DFT results

When AsCl₆NiRb (space group P312) is calculated with r2SCAN+U+rVV10, the magnetic moment is 0.22 μ_B/atom.

When F₇Fr₃Ni₂ (space group I4/mmm) is calculated with r2SCAN+U, the magnetic moment is 0.00 μ_B/atom.

We ran r2SCAN+U+rVV10 on ordered Cs₁.₅Rb₀.₅MnCl₄ (space group P3̄m1) and found that its magnetic moment is 0.00 μ_B/atom.

We ran r2SCAN meta-GGA on Co2Ir (space group C2/m) and found that its magnetic moment is 1.48 μ_B/atom.

We ran r2SCAN+U on AgCa₂O₆Pu (space group C2/m) and found that its magnetic moment is 0.00 μ_B/atom.

When BiEu₂InO₇ (space group Imma) is calculated with r2SCAN meta-GGA, the magnetic moment is 1.09 μ_B/atom.

We ran r2SCAN+rVV10 on Lu₂MnSe₄ spinel and found that its magnetic moment is 0.00 μ_B/atom.

When Ga₅MnV (space group Cmmm) is calculated with r2SCAN meta-GGA, the magnetic moment is 0.42 μ_B/atom.

When PuPt4Au (space group F-43m) is calculated with r2SCAN meta-GGA, the magnetic moment is 0.72 μ_B/atom.

When CoCuMnZn (space group F4̄3m) is calculated with r2SCAN meta-GGA, the magnetic moment is 1.27 μ_B/atom.

We ran r2SCAN+U on Cr₂O₈Sr₃ (space group P1) and found that its magnetic moment is 0.15 μ_B/atom. When Cr2O8Sr3 (monoclinic, orbitally ordered, C2/c) is measured, the saturation moment per atom is 0.1515 μB (single crystal, in a saturating field, 1.5 K, pulsed high-field magnetisation).

When Bi2CuRuO6 (space group P21/c) is calculated with r2SCAN meta-GGA, the magnetic moment is 0.00 μ_B/atom.